DFT results

- ordered Ta0.25Nb0.75C (Pmm2, No. 25): r²SCAN N(E) within ~0.4 eV of E_F 0.223 states/eV per atom
- geikielite (magnesium titanium trioxide), (0001) surface, 9.2 Å film: SevenNet-l3i5 (machine-learned potential) specific surface energy 0.99 J/m²
- SnO2 (tin(IV) oxide) (P3_221, No. 154), (0001) surface, 8.5 Å film: GGA-PBE calculated band-gap energy 1.73 eV; vs measured: bulk SnO2 (tetragonal, P42/mnm): band gap 3.6 eV
- Fe1 Pd1 Si2 Zr1 (I-4m2, No. 119): GGA-PBE (remark: without LO-TO splitting) top zone-centre optical mode 506 cm⁻¹
- S4 Ta1 W1 (P-6m2, No. 187), Sb_S (next to 3 W), 1 in 16: PBE+D3(BJ) lattice parameter a 3.241 Å, cell length c 12.07 Å, average bond length at the dopant site (3 nearest neighbors) 2.778 Å, change in average atomic volume 1.202 %
- MgSiO3 (magnesium metasilicate) (C2/m, No. 12): GGA-PBEsol lattice parameter a 10.69 Å, cell length b 2.800 Å, cell length c 6.335 Å
- MnP (manganese monophosphide), (001)-oriented film, about 9 Å thick: GGA-PBE (remark: doubtful: a missing or small moment may come from starting with too little spin, or none) vacuum work function 5.28 eV
- Ge1 Sb2 Sn1 Te5 (Cm, No. 8), (010) surface, 12.2 Å film: HSE06 electron affinity χ 3.88 eV
- KFe2S3 (Cmcm), neutral S vacancy (4-fold site), 24-atom cell, from the pure elements: MACE-MPA-0 (machine-learned potential) E_form 2.91 eV
- zircon lutetium vanadate: r²SCANh calculated band-gap energy 4.18 eV; vs measured: band gap 3.79 eV (normal-incidence reflectance maximum)
- ordered CdS0.25Se0.75 (Cm, No. 8), (010) surface, 8.5 Å film: revPBE+D3(BJ) VBM depth below vacuum 5.82 eV
- Pb2ZrTiO6 (lead zirconate titanate 50/50) (P4mm, No. 99): PBEsol+U atomic volume 13.5 Å^3/atom
- ordered Mg0.5Zn0.5O (R3m, No. 160), (11-20) surface, 8.2 Å film: GGA-PBE VBM depth below vacuum 5.53 eV
- Ge1 Sc2 Te4 (I-4m2, No. 119), V_Sc^{×} (site 1 of 2), 35-atom cell, from the pure elements: GGA-PBE E_form 3.53 eV
- Al2 Ga1 Si1 Sr1 (P-3m1, No. 164), In_Ga, 1 in 8: GGA-PBE substitution energy 0.43 eV
- beta-trigermanium tetranitride: PET-OMAD-S (machine-learned potential) incompressibility 184 GPa; vs measured: bulk modulus 218 GPa (β)
- Na2BrCl (P4/mmm): GGA-PBE Debye temperature from elastic constants 245.0 K
- cubic titanium(IV) carbide: PET-OMAD-S (machine-learned potential) polycrystalline longitudinal elastic wave velocity v_l 9.839 km/s, transverse acoustic velocity v_T in polycrystalline form 5.593 km/s, Debye temperature from elastic constants 862.4 K; vs measured: longitudinal speed of sound 10.12 km/s (ceramic, ultrasonic pulse-echo), transverse speed of sound 6.1 km/s (ceramic, 96% dense, pulse-echo ultrasonic), Debye temperature 935 K (single crystal, 295 K, from elastic constants, ultrasonic coherent pulse/cw velocities along [110])
- Al2 C1 Te1 (R3m, No. 160), (11-20) surface, 3.6 Å film: GGA-PBEsol VBM depth below vacuum 5.06 eV
- N2 Sr2 Zn1 (I4/mmm, No. 139), Ag_Zn, 1 in 5: GGA-PBE (remark: doubtful: it includes the strain energy of another functional's geometry) substitution energy 1.40 eV
- ordered GeS0.5Se0.5 (P2_1/m, No. 11), two-dimensional structure, 1 layer: rVV10 VBM depth below vacuum 4.92 eV; vs measured: GeS0.5Se0.5 (alloy, Pnma): ionisation energy 5.6 eV (XPS)
- W3GeSi5 (Fmm2), Ga substituting for Si (next to 3 Ge, 2 Si and 5 W), 1 in 15: PET-OMAD-S (machine-learned potential) substitution energy 0.56 eV
- Br6 K2 W1 (Fm-3m, No. 225): r²SCAN E_form -1.27 eV per atom; vs measured: Br6 K2 W1 (phase not stated): formation enthalpy -1085 kJ/mol (single crystal, 298 K)
- Ag1 Mg2 Sn2 (I4_1/amd, No. 141), (001) surface, 15.7 Å film: GGA-PBEsol average nearest-neighbor distance ⟨d_NN⟩ 2.800 Å, film thickness (nucleus to nucleus) 13.62 Å, shortest nearest-neighbor distance 2.740 Å
- VWS2Se2, Fe substituting for W in a sheet, 25% Fe: revPBE (remark: doubtful) N(E) within ~0.4 eV of E_F 0.320 states/eV per atom
- Hg3 Se1 Te2 (P3m1, No. 156), Bi_Se, 1 in 4: rev-vdW-DF2 (remark: doubtful: it includes the strain energy of another functional's geometry) substitution energy 1.15 eV
- B2 NiAl (Pm-3m): GGA-PBE atomic volume 12.1 Å^3/atom; vs measured: volume 11.96 Å³/atom (diffraction)
- ordered In0.25Al0.75P (I-42m, No. 121), V_Al^{×} (site 2 of 2), 32-atom cell, from the pure elements: GGA-PBEsol E_form 5.00 eV
- Pt1 S1 Te1 (P3m1, No. 156), (11-20) surface, 7.7 Å film: PET-MAD-S 1.6 (machine-learned potential) specific surface energy 1.02 J/m²
- N4 Nb2 Ta1 Zr1 (P3m1, No. 156), (11-20) surface, 6.0 Å film: PET-MAD-S 1.6 (machine-learned potential) specific surface energy 2.60 J/m²
- Ga2 In2 S3 Se1, two-dimensional structure: GGA-PBEsol (remark: doubtful) electron affinity χ 4.45 eV
- ordered SnS1.5Te0.5 (P3m1, No. 156), Te_Sn^{×} (next to 6 S), 24-atom cell: LDA N(E) within ~0.4 eV of E_F 0.249 states/eV per atom